At the SevenNet-l3i5 (machine-learned potential) level, Ti₂TaRu₃ [No. 123] shows a formation energy from the elements of -0.66 eV atom⁻¹. At the DFT (PBE) level, K₄SnS₄ [No. 215] (+0.75% (001) biaxial strain) shows a theoretical band gap E_g of 1.79 eV. According to DFT (PBE), SiPdGe [P4/nmm] has a DOS within ~0.2 eV of E_F of 0.455 states/eV per atom. In the lab, LiSi (I41/a) shows a volume of 15.70 Å³/atom (293 K, diffraction). At the DFT (PBEsol) level, LiSi [No. 71] shows a mean atomic volume of 17.8 Å3/atom. At the hybrid DFT (HSE06) level, SnPtS₄ [No. 10] shows a theoretical minimum direct band gap of 1.762 eV. At the DFT (PBE) level, Ru₂NiAl₃ [No. 47] (ε_[100] = +0.75%, uniaxial) shows a distance from Ru to its farthest first-shell neighbor of 3.056 Å and a mean transverse strain ε_trans of -0.209 %. When BaTiO3 (R3m) is measured, a = 5.655, c = 6.953 Å (diffraction). When BaTiO3 (P4mm) is measured, the density is 6.017 g/cm³ (theoretical (fully dense) density). According to DFT (PBE), rhombohedral BaTiO₃ [No. 160] has a unit-cell edge length a of 5.748 Å, a unit-cell parameter c of 7.097 Å, a crystallographic density D_x of 5.720 g/cm3 and a mean nearest-neighbor separation of 2.058 Å. At the HSE06@PBE level, Sn₃SSeTe [No. 156] (using the Pb₃SSeTe cell parameters) shows a theoretical band gap E_g of 0.26 eV. In the lab, unstrained MgI2 (P-3m1) shows a volume of 34.18 Å³/atom (150 K, diffraction). According to PBE+D3(BJ), CdI2-type MgI₂ (+2% (0001) biaxial strain) has a mean atomic volume of 34.4 Å3/atom. According to DFT (r2SCAN), AgAlPt₂F₁₂ [No. 2] has a crystallographic density D_x of 5.978 g/cm3, a mean nearest-neighbor separation of 1.895 Å, a unit-cell edge length a of 4.881 Å, a b of 5.298 Å, a unit-cell parameter c of 9.441 Å and an avg. NN distance at the Ag site (6 neighbors) of 2.327 Å. Experiment gives Ta2O5 (phase not stated) a band gap of 4.0 eV (n-type). According to DFT (PBE), Ta₂O₅ [No. 59] has a theoretical band gap E_g of 2.42 eV. At the WC level, Mn₂SiTeO₇ [No. 8] shows a highest spin moment of any atom of 3.598 μ_B. At the DFT (r2SCAN) level, Ni₂CuAl₂ [No. 156] shows a mean atomic volume of 13.1 Å3/atom. In experiments on K3CrF6 (Fm-3m), a = 8.54 Å (cubic, X-ray powder diffraction). At the PBE+U level, K₃CrF₆ [No. 225] shows a unit-cell edge length a of 8.906 Å. At the SevenNet-0 (machine-learned potential) level, NaCu₃O₂ [No. 166] shows a bulk modulus B of 69 GPa. According to DFT (PBE), HfZrNb₂O₈ [No. 6] (remark: doubtful) has a DOS within ~0.4 eV of E_F of 0.448 states/eV per atom. Experimentally, LaAgOS (P4/nmm) has a volume of 18.53 Å³/atom (diffraction). According to DFT (PBEsol), LaAgOS [P4/nmm] has a mean atomic volume of 18.0 Å3/atom. According to DFT (r2SCAN), Ta₂NbCo₉ [No. 164] (ε_[11-20] = -1.5%, uniaxial) has a theoretical band gap E_g of 0.00 eV. According to DFT (r2SCAN), HfTiSi2O8 [Pmmm] (-4.5% biaxial strain in the (010) plane) (remark: doubtful) has an E(ε) − E(0) of 95.81 meV/atom. At the DFT (PBE) level, an atomically thin sheet of CoNiBr₄ (strained +2.25% along both in-plane axes) (remark: doubtful) shows an E(ε) − E(0) of 6.286 meV/atom. At the DFT (PBE) level, Pt₂SbAs [No. 187] (-1% (0001) biaxial strain) (remark: doubtful) shows an average Fermi velocity of 6.533 10⁵ m/s. At the PBE+D3(BJ) level, MgB₂Br₈ [No. 164] (pressurized to 2 GPa) shows a crystallographic density D_x of 4.188 g/cm3, a mean nearest-neighbor separation of 2.066 Å, a shortest Br–X distance (X in the first shell) of 1.941 Å, a distance from Br to its farthest first-shell neighbor of 2.052 Å and a relative change in volume ΔV/V_0 of -18.39 %. At the MACE-MPA-0 (machine-learned potential) level, W₂MoN₃ [No. 187] (ε_[1-100] = -3%, uniaxial) shows a mean atomic volume of 9.8 Å3/atom. According to PET-OMat-S (machine-learned potential), MnPtNi₂ [No. 47] (under uniaxial strain of +1% in the [001] direction, other dimensions fixed) has an E(ε) − E(0) of 1.163 meV/atom and a uniaxial tensile stress (negative in compression) of 2.885 GPa. According to DFT (PBEsol), γ-SnF₂ [No. 92] (under uniaxial strain of +4.5% in the [001] direction, other dimensions fixed) has a hole eff. mass (directional harmonic avg.) of 1.605 m₀, an E(ε) − E(0) of 1.925 meV/atom and a uniaxial tensile stress (negative in compression) of 1.242 GPa. According to HSE06+D3(BJ), cubic K2TeCl6 [Fm-3m] has a theoretical band gap E_g of 3.17 eV. At the DFT (PBE) level, TiBiRu₂O₆ [No. 146] shows a crystallographic density D_x of 7.688 g/cm3, a mean nearest-neighbor separation of 2.027 Å, a unit-cell edge length a of 5.218 Å, a unit-cell parameter c of 15.25 Å and a d_avg (Ru site to first-shell neighbours) of 2.105 Å. At the PET-OMat-S (machine-learned potential) level, Hf3SnC2 [P-3m1] shows a lowest zone-centre optic mode frequency (negative when imaginary) of -152.1 cm-1. At the DFT (PBE) level, Be15Ta6Ni8 [Fm-3m] shows a highest spin moment of any atom of 0.000 μ_B. According to DFT (PBEsol), CaMgFeH₆ [No. 216] (+0.75% (110) biaxial strain) has a mean atomic volume of 8.3 Å3/atom. At the r2SCAN+rVV10 level, Ti₅SiN₈ [No. 166] (using the Ge₅SiN₈ cell parameters) shows a theoretical minimum direct band gap of 0.855 eV. Experimentally, unstrained CsMgCl3 (P63/mmc) has a band gap of 8.5 eV. According to DFT (PBE), hexagonal CsMgCl₃ [No. 194] (-3% (0001) biaxial strain) has a theoretical minimum direct band gap of 5.277 eV.